First-principles data

| Compound | Space group | System | observed | Functional | Remark | Result |
|---|---|---|---|---|---|---|
| AuIn₂ | No. 225 | - | - | HSE06+D3 | - | rigidity modulus μ of the isotropic aggregate 27.6 GPa; Young's modulus (isotropic average) 74.6 GPa; Poisson coefficient ν in the isotropic approximation 0.352; elastic constant C11 115 GPa; elastic constant C12 68.5 GPa; elastic constant C13 68.5 GPa |
| 413 MAX phase AlTi₄N₃ | - | - | bulk modulus = 185 GPa (sound velocities) | PET-OMat, Reuss's bound at 300 K, on a structure that the potential relaxed and DFT didn't | - | incompressibility 182 GPa |
| SrGe2 | P-3m1 | - | - | MS2 | - | heat of formation -0.49 eV atom⁻¹ |
| spinel Yb₂CdS₄ | - | - | - | r²SCAN | in its own antiferromagnetic order | magnetic moment per atom 0.00 μB per atom |
| rock-salt europium monoselenide | No. 225 | - | volume = 29.66 Å³/atom (diffraction) | vdW-DF3-opt2 | - | V/N 27.4 Å3/atom |
| marokite (CaMn₂O₄) | - | - | - | vdW-DF2 | - | heat of formation -2.47 eV atom⁻¹ |
| ordoñezite (zinc antimonate) | - | - | - | r2SCAN+D4 | - | heat of formation -1.66 eV atom⁻¹ |
| cadmium monoantimonide (CdSb) | No. 61 | - | a = 6.47 Å (300 K, on the paper's own axes) | r2SCAN+D3 | - | a-axis length 6.489 Å; unit-cell parameter b 8.276 Å; lattice parameter c 8.571 Å |
| elemental thallium (Tl) | No. 194 | - | longitudinal speed of sound = 1630 m/s (hcp), transverse speed of sound = 480 m/s, Debye temperature = 94 K (295 K) | r2SCAN+D3 | - | longitudinal wave velocity v_l 1.95 km s⁻¹; transverse acoustic velocity 0.745 km s⁻¹; Θ_D 79.4 K |
| nickel hexathiohypodiphosphate (NiPS₃) | No. 12 | - | ordered moment = 1.05 μB (monoclinic layered honeycomb, for Ni, quoted from earlier experiment) | B3LYP | it relaxed far from the starting structure | spin contribution to the Ni magnetic moment 1.52 Bohr magnetons |
| δ3-molybdenum mononitride | - | - | - | rVV10 | - | magnetic moment per atom 0.00 μB per atom |
| Sc₂Al | No. 194 | - | - | HSEsol | - | spin contribution to the Sc magnetic moment 0.25 Bohr magnetons |
| tetragonal gadolinium dicarbide | - | - | formation enthalpy = -101.2 kJ/mol (298 K, solid-state galvanic cell) | HSEsol | - | heat of formation -0.20 eV atom⁻¹ |
| thulium orthoferrite (TmFeO₃) | No. 62 | - | a = 5.576, b = 7.584, c = 5.251 Å (diffraction, on the paper's own axes) | r2SCAN+D4 | - | a-axis length 5.550 Å; unit-cell parameter b 7.526 Å; lattice parameter c 5.178 Å |
| spinel ZnCr2S4 | Fd-3m | - | - | BEEF-vdW | - | spin contribution to the Cr magnetic moment 2.77 Bohr magnetons |
| lead difluoride (PbF₂) | No. 225 | - | bulk modulus = 61.07 GPa (fluorite, single crystal, from stiffness constants) | PBE+D3 | - | incompressibility 70 GPa |
| SrMg3SiN4 | I41/a | - | a = 11.495, c = 13.512 Å (293 K, diffraction) | PBEsol | - | a-axis length 11.510 Å; lattice parameter c 13.542 Å |
| zinc-blende copper monofluoride | - | - | - | OFR2 | - | heat of formation -0.73 eV atom⁻¹ |
| spinel CoCr2O4 | Fd-3m | on the r2SCAN+U structure | formation enthalpy = -1437.5 kJ/mol (298.15 K) | RPA | from ferromagnetic hcp Co, antiferromagnetic bcc Cr and O₂ molecules | heat of formation -2.03 eV atom⁻¹ |
| columbite nickel(II) niobate | - | - | band gap = 2.2 eV (columbite-type orthorhombic) | BEEF-vdW | - | computed E_g^dir 1.58 eV |
| thallous chloride (TlCl) | No. 221 | - | zone-centre TO phonon = 63.7 cm⁻¹ (table mostly at 300 K) | revPBE | negative for an imaginary frequency, so the structure is unstable in this method | TO phonon frequency at Γ -37.3 cm⁻¹ |
| cerium tetraboride (CeB₄) | No. 127 | - | a = 7.21, c = 4.09 Å (D1e) | MS2 | - | a-axis length 7.158 Å; lattice parameter c 4.072 Å |
| gadolinium(III) nitride (GdN) | No. 225 | - | volume = 15.62 Å³/atom (diffraction) | PBE | - | V/N 15.5 Å3/atom |
| rock-salt NbC | Fm-3m | - | - | r²SCAN | - | magnetic moment per atom 0.00 μB per atom |